Calculated properties

## NaInS2 (Pna21)
r2SCAN results
volume: 27.0 Å³/atom
measured: NaInS2 (R-3m): volume = 20.76 Å³/atom (diffraction)

## perovskite strontium hafnium sulfide
r2SCAN results
energy of formation: -2.10 eV/atom

## Lu₂(O₂)F₄ (P1̄)
r2SCAN results
electronic permittivity: 2.62
lowest optical vibration at Γ: 52 cm⁻¹
highest vibration at Γ, with the longitudinal shift: 863 cm⁻¹

## NaTaO3 (R-3)
r2SCAN results
net moment: 0.00 μB/atom

## Mg₂AsN₃ (Cmc2₁)
r2SCAN results
mean electron mass: 0.30 m_e

## Cs₂Mg₄In₂P₃ (I4/mmm)
LDA results
density: 3.70 g/cm³
states at Fermi level: 0.26 per eV per atom

## CdIn₃ (Pm3̄m)
r2SCAN results
net moment: 0.00 μB/atom

## Mg₂Pd₅Hg₂Zn (P4/mmm)
r2SCAN results
energy of formation: -0.50 eV/atom

## BaSrNH (R3̄m)
r²SCAN+rVV10 results
net moment: 0.00 μB/atom

## WB₂O₆ (C2)
HSE06 results
calculated least direct gap: 4.13 eV
calculated band gap with spin-orbit coupling: 3.94 eV

## BeSiAs2 (P-4m2)
HSE06 results
calculated least direct gap: 1.60 eV

## Na₂MgSnTe₄ (Pc)
r²SCAN+rVV10 results
energy of formation: -0.75 eV/atom